Simulation summary

BaCaMg4Bi4 (Cmme) by PET-MAD-S 1.6 (machine-learned potential) (remark: without LO-TO splitting) → top zone-centre optical mode 292 cm⁻¹
W3NbSi8 (Cmmm) by MACE-MPA-0 (machine-learned potential) → VRH shear modulus G 179.0 GPa, polycrystalline Young's modulus (Hill) 441.0 GPa, ν_VRH 0.232, polycrystalline longitudinal sound velocity 7.656 km/s, polycrystalline transverse sound velocity 4.524 km/s, θD from the mean sound velocity 622.8 K
neptunium tribromide (P63/m) by r²SCAN → highest spin magnetic moment among all atomic sites 3.978 μ_B
C12H10Cl2HgN2O4 (P-1), at 1.5 GPa by HSE12 (remark: doubtful) → electron effective mass m* 3.15 mₑ
Sr2AgTl (P21/m), in the unit cell of Sr2AgAl by PBEsol → density of states N(E) averaged over approximately EF ± 0.2 eV 0.698 states/eV per atom
CsAgS3 (C2/c) by revM06 → calculated bandgap 3.92 eV
B19 TiPd (Pmma) by PBEsol → cell volume per atom 15.1 Å³ per atom [measured: TiPd (Pm-3m): volume = 16.08 Å³/atom (diffraction)]
W6Si3C2N (P2), +1% biaxial strain in the (001) plane by PET-OMAD-S (machine-learned potential) → cell volume per atom 13.0 Å³ per atom
BaSiSb2O8 (C2/m) by r²SCAN → electron effective mass m* 0.45 mₑ
TiTaNiAl5 (P4/mmm) by vdW-DF → total magnetic moment per atom 0.11 μ_B/atom
diniobium carbide (P-3m1) by PBEsol → bulk elastic modulus 234 GPa
beryllium diphosphide (P21/c) by PBEsol → hole effective mass (harmonic mean over directions) 0.412 mₑ
K3AsP2 (C2/c), ε = +1.6% along [100], all other strain components zero by HSE06 → calculated bandgap 1.19 eV
MgAgZn2Se4 (Ama2) by optPBE-vdW (remark: doubtful: it includes the strain energy of another functional's geometry) → ΔEf -0.63 eV per atom
YBO3 (R-3c) by r²SCAN → calculated bandgap 5.82 eV
TiMo3Se2Te6 (P3m1) by rev-vdW-DF2 → ΔEf -0.44 eV per atom
Y2RePt3Si4 (P-4m2), biaxially strained by +1.5% in the (001) plane by LDA → density of states N(E) averaged over approximately EF ± 0.2 eV 0.371 states/eV per atom
Na2PtS2 (Immm), ε_[010] = -1.6%, uniaxial by HSE06 → calculated direct band gap 2.721 eV, hole effective mass (harmonic mean over directions) 1.030 mₑ, strain energy 1.460 meV atom⁻¹, axial stress under uniaxial loading (tensile positive) -1.302 GPa
LaPtSnSi (Cmcm) by PET-OMat-S (machine-learned potential) → lowest optical phonon frequency at Γ (imaginary shown as negative) -29.61 cm⁻¹
S (P21/c), -2.4% biaxial strain in the (100) plane by HSE06+D3(BJ) → calculated direct band gap 3.341 eV
FeCo2Al (P4/mmm), in the unit cell of FeCo2Sn by PBEsol → total magnetic moment per atom 1.26 μ_B/atom [measured: unstrained FeCo2Al (L2_1, Fm-3m): saturation moment per atom = 1.32 μB (4 K)]
Li2FeBr5 (Cm) by MACE-MPA-0 (machine-learned potential) → ΔEf -1.14 eV per atom
Ga6AlBN4As4 (P1), biaxially strained by +1.5% in the (001) plane by PET-OMat-S+D3(BJ) (machine-learned potential) → strain energy 4.363 meV atom⁻¹, direction-averaged in-plane stress σip (positive for tension) 2.898 GPa
CdSr2RhO5 (Immm), biaxially strained by -0.75% in the (001) plane by r²SCAN → density of states N(E) averaged over approximately EF ± 0.2 eV 0.252 states/eV per atom, strain energy 1.450 meV atom⁻¹, direction-averaged in-plane stress σip (positive for tension) -1.977 GPa
AuCd2InSe4 (Cm) by rSCAN → calculated bandgap 0.00 eV
V3Mo4 (I4/mmm) by PET-OMAD-S (machine-learned potential) → ΔEf -0.13 eV per atom
Rb3KZn2Pb2 (Pm), biaxially strained by -2.25% in the (001) plane by PET-OMAD-S (machine-learned potential) → cell volume per atom 38.2 Å³ per atom
Hf3TiNi6 (Amm2) by r²SCAN → crystal density 11.00 g cm⁻³, mean distance to the closest neighbouring atom 2.575 angstrom, lattice parameter a 4.528 angstrom, cell parameter along the b axis 4.532 angstrom, c-axis lattice parameter 13.77 angstrom, mean distance d_avg of the 10 nearest atoms from the Ni site 2.662 angstrom
Zr4GaB (P4/mcc) by LDA → ΔEf -0.43 eV per atom
CoPt2Cu3 (Pmmm) by LDA → cell volume per atom 12.2 Å³ per atom
HfFeSb (P63mc) by WC → total magnetic moment per atom 0.30 μ_B/atom
Ni4Ru3Al (Pmmm), -1.5% biaxial strain in the (001) plane by PET-OMAD-S (machine-learned potential) → strain energy 5.983 meV atom⁻¹, direction-averaged in-plane stress σip (positive for tension) -5.542 GPa